formula & symmetry & system & theory & remark & result & lab value \\
\hline
ScMnAsO & P4/nmm & Hf substituting for Sc, 1 in 8 & HSE06 & - & average DOS within approximately ±0.4 eV of the Fermi level 0.261 states/eV per atom; spin polarisation near the Fermi level 16.44 %; maximum local spin moment 3.668 μ_B & - \\
Y2Pt & Pnma & (001) surface, 8.7 Å film & r²SCAN+D3(BJ)-ATM & doubtful: it includes the strain energy of another functional's geometry & E$_{surf}$ 1.17 J m-2 & - \\
MgCd$_3$S$_2$Se$_2$ & Amm2 & antimony replacing selenium (Sb$_\text{Se}$), 1 out of 8 & GGA-PBEsol & - & theoretical HOMO-LUMO gap 0.000 eV & - \\
LaMn$_2$GeSi & I4mm & (100)-oriented surface, 8.0-Å-thick slab & HSE06 & doubtful: it includes the strain energy of another functional's geometry & E$_{surf}$ 1.56 J m-2 & - \\
RbCaVCl$_6$ & P312 & - & PET-OMat-S (machine-learned potential) & - & formation energy per atom -1.99 eV/atom & - \\
Ag$_2$AuGaF$_6$ & C2/m & - & GGA-PBEsol & without LO-TO splitting & highest optical phonon frequency at Γ 541 cm^-1 & - \\
BaSrCu$_2$Ge$_6$ & Amm2 & - & r²SCAN & - & incompressibility 69 GPa & - \\
In$_2$AlNAs$_2$ & P3m1 & - & HSEsol & - & average DOS within approximately ±0.2 eV of the Fermi level 0.078 states/eV per atom & - \\
MgCd$_3$S$_2$Te$_2$ & Cm & - & SCAN+rVV10 & doubtful: it includes the strain energy of another functional's geometry & formation energy per atom -0.78 eV/atom & - \\
Ba$_2$La$_2$NiTe$_2$O$_{12}$ & R-3 & neutral lanthanum-site vacancy (V$_\text{La}$), supercell of 38 atoms & PBEsol+DMFT & - & largest long-lived d-shell local moment in the paramagnetic state 1.830 μ_B; largest instantaneous d-electron local moment 1.876 μ_B & - \\
AuCu$_2$Mg & P4/mmm & neutral point defect V$_{Mg}$, pure-element reservoirs, 32-atom supercell & r²SCAN+SOC & doubtful: it includes the strain energy of another functional's geometry & defect formation enthalpy ΔH$_f$ 1.63 eV & - \\
In$_3$Se & R-3m & (11-20)-oriented surface, 3.9-Å-thick slab & vdW-DF3-opt1 & - & average DOS within approximately ±0.2 eV of the Fermi level 0.345 states/eV per atom & - \\
A15 Nb$_3$Sn & Pm-3n & calcium replacing tin (Ca$_\text{Sn}$), 1 out of 8 & MS-B86bl & doubtful: it includes the strain energy of another functional's geometry & substitution energy E$_{sub}$ 4.14 eV & - \\
MgCdZn$_6$S$_8$ & P-42m & mercury replacing zinc (Hg$_\text{Zn}$) (site 1 of 3), 1 out of 12 & GGA-PBEsol & - & substitution energy E$_{sub}$ 1.27 eV & - \\
Mg$_6$CdZnS$_8$ & P4/mmm & arsenic replacing sulfur (As$_\text{S}$) (next to 6 Mg), 1 out of 16 & r²SCAN+D3(BJ) & - & theoretical HOMO-LUMO gap 0.000 eV & - \\
Cu$_3$Nb$_2$O$_8$ & P-1 & - & r²SCAN+rVV10 & not the ground state & theoretical maximum bandgap in the neighbourhood of the Fermi energy 1.091 eV; theoretical HOMO-LUMO gap 0.732 eV & Cu3Nb2O8 (P-1): band gap 2.5 eV (film, 145 nm, 295 K, UV-vis absorption edge) \\